DFT results

When RhNi3 [I4/mmm, #139] (at the lattice parameters of CoNi3) is calculated with HSE06, the calculated band-gap energy is 0.00 eV.
When ZrMoN [P4/nmm, #129] ([110] axis strained uniaxially by +0.5%) is calculated with SCAN, the calculated band-gap energy is 0.00 eV.
We ran B3PW91 on MgZn5S5Se [Cm, #8] and found that its calculated band-gap energy is 3.49 eV.
We ran HSE06 on In2ZnSiTe4 [I-42m, #121] and found that its calculated band-gap energy is 0.19 eV.
We ran evGW0@r²SCAN on baddeleyite (ZrO2) and found that its calculated band-gap energy is 5.44 eV. In the lab, it shows a band gap of 5.5 eV.
We ran HSE06 on HfSiC2 [P63mc, #186] and found that its calculated band-gap energy is 1.73 eV.
We ran HSE06 on Nb3TiC2Sn2 [P3m1] and found that its calculated band-gap energy is 0.00 eV.
We ran OFR2 on Hf2GaN [R3m, #160] (P = 2.5 GPa) and found that its calculated band-gap energy is 0.00 eV.
We ran HSE06 on InAl5AsSb5 [P3m1, #156] (P = 6 GPa) and found that its calculated band-gap energy is 1.50 eV.
We ran HSE06 on Pt2AuCu5 [I4/mmm, #139] and found that its calculated band-gap energy is 0.00 eV.
When Ba2Te2SeS [P1, #1] (under biaxial strain of +1.2% in the (001) plane) is calculated with TASK, the calculated band-gap energy is 1.26 eV.
We ran LDA on MgCdCu2 [I4/mmm, #139] (at the lattice parameters of MgAgCu2) and found that its calculated band-gap energy is 0.00 eV.